{"formula": "As4SO3", "sg": "P1", "xc": "rVV10", "volume [Å³ per atom]": 19.2}
{"formula": "AgZnAlSe3", "sg": "Cm", "xc": "DFT-HSE06", "computed smallest direct gap [eV]": 1.694}
{"formula": "In3AlP3As", "sg": "R3m", "case": "with the lattice vectors of In3AlP3Sb", "xc": "DFT-r2SCAN", "remark": "without LO-TO splitting", "highest zone-center phonon frequency [cm⁻¹]": 355}
{"formula": "HgGaBr4", "sg": "P-1", "xc": "HSE06+D3(BJ)", "computed smallest direct gap [eV]": 3.598, "hole mass (harmonic mean over directions) [m_e]": 1.140, "shear modulus (Hill average) [GPa]": 7.16, "Young's modulus (Hill average) [GPa]": 18.07, "Poisson's ratio (Hill average)": 0.262}
{"formula": "PbTi2O5", "sg": "Pmmn", "case": "at a pressure of 4.5 GPa", "xc": "DFT-HSE06", "computed band gap [eV]": 3.09}
{"formula": "InAl5N6", "sg": "P3m1", "xc": "DFT-r2SCAN", "formation energy [eV per atom]": -1.31}
{"formula": "BeZnPb2As4", "sg": "I-42m", "xc": "revTPSS", "density of states within about 0.2 eV of the Fermi level [states/eV per atom]": 0.072}
{"formula": "LuSc2S3", "sg": "P-3m1", "xc": "DFT-PBEsol", "volume [Å³ per atom]": 17.6}
{"formula": "PdSnSb2", "sg": "Cmmm", "xc": "DFT-r2SCAN", "lowest optical phonon at the zone centre (negative if imaginary) [cm⁻¹]": 51.05}
{"formula": "beta-cristobalite SiO2", "sg": "I-42d", "xc": "MACE-MPA-0 (machine-learned potential)", "volume [Å³ per atom]": 15.8, "lab value": "SiO2 (P3221): volume 12.56 Å³/atom (diffraction)"}
{"formula": "TiTaWPt", "sg": "F-43m", "xc": "DFT-r2SCAN", "density of states within about 0.2 eV of the Fermi level [states/eV per atom]": 0.882, "mean Fermi velocity [10⁵ m/s]": 3.457, "Drude plasma energy (mean over directions) [eV]": 4.802, "resistivity times mean free path, ρλ (mean over directions) [10⁻¹⁶ Ω m²]": 8.906}
{"formula": "BeZn4S4Se", "sg": "R3m", "xc": "r2SCAN0", "computed smallest direct gap [eV]": 4.075}
{"formula": "CaGe4O9", "sg": "C2", "case": "-0.5% biaxial strain in the (010) plane", "xc": "DFT (LDA)", "computed band gap [eV]": 3.52}
{"formula": "Ti2Mo3WC3", "sg": "P3m1", "xc": "DFT-r2SCAN", "resistivity at 300 K [μΩ cm]": 23.8}
{"formula": "γ′-TaCo3", "case": "+2.4% equibiaxial strain in (111), other strain components zero", "xc": "mBEEF", "computed band gap [eV]": 0.00}
{"formula": "Ca3SbCl3", "sg": "Pm-3m", "xc": "DFT-PBEsol", "formation energy [eV per atom]": -1.92}
{"formula": "FeGa2O4", "sg": "P-3m1", "xc": "rVV10", "bulk modulus [GPa]": 97}
{"formula": "SrYAl3Ga", "sg": "R3m", "xc": "DFT (LDA)", "density of states within about 0.4 eV of the Fermi level [states/eV per atom]": 0.521, "energy of mixing from SrYAl4 and SrYGa4 in the F-43m structure [meV/atom]": -8.502}
{"formula": "Na2LaO6I", "sg": "R-3", "case": "+2% (11-20) biaxial strain", "xc": "DFT-HSE06", "computed band gap [eV]": 4.19}
{"formula": "BaLa2O4", "sg": "Cmcm", "xc": "DFT-PBEsol", "volume [Å³ per atom]": 17.9}
{"formula": "PdCo2InSb", "sg": "P3m1", "xc": "MACE-MPA-0 (machine-learned potential)", "volume [Å³ per atom]": 16.5}
{"formula": "Zn4S2SeTe", "sg": "P-4m2", "xc": "DFT-r2SCAN", "lowest optical phonon at the zone centre (negative if imaginary) [cm⁻¹]": 54.89, "mean lattice thermal conductivity at 300 K [W/(m K)]": 12.36, "lattice thermal conductivity across the c axis at 300 K [W/(m K)]": 13.69, "lattice thermal conductivity along the c axis at 300 K [W/(m K)]": 9.716, "mean lattice thermal conductivity at 300 K with a single isotope of each element [W/(m K)]": 12.90}
{"formula": "LuScAu2O6", "sg": "P2/m", "case": "+4.5% (100) biaxial strain", "xc": "DFT-r2SCAN", "computed smallest direct gap [eV]": 0.467}
{"formula": "ScW2Si2", "sg": "P4/mbm", "xc": "DFT-HSE06", "density of states within about 0.2 eV of the Fermi level [states/eV per atom]": 0.452}
{"formula": "3R-molybdenum(IV) selenide", "case": "+1% uniaxial deformation along [1-100]", "xc": "GFN1-xTB (tight binding)", "energy relative to the unstrained cell [meV/atom]": 0.723, "uniaxial stress, positive in tension [GPa]": 1.142}
{"formula": "CdAt2", "sg": "R-3m", "xc": "r2SCAN+D3(BJ)", "formation energy [eV per atom]": -0.79}
{"formula": "lithium indium disulfide (LiInS2)", "sg": "R-3m", "xc": "MACE-MPA-0 (machine-learned potential)", "formation energy [eV per atom]": -0.89}
{"formula": "Al3BP3As", "sg": "Pmm2", "xc": "PET-OMat-S (machine-learned potential)", "volume [Å³ per atom]": 18.9}
{"formula": "Hf2OS", "sg": "P6_3/mmc", "xc": "SOGGA", "formation energy [eV per atom]": -1.88}
{"formula": "NbVF6", "sg": "I4/mmm", "xc": "DFT-PBEsol", "net magnetic moment [μB per atom]": 0.00}
{"formula": "Zr4RhGa", "sg": "I422", "xc": "DFT-r2SCAN", "volume [Å³ per atom]": 19.9}
{"formula": "CuAgZnGeS4", "sg": "I-4", "xc": "MS-B86bl", "volume [Å³ per atom]": 20.3}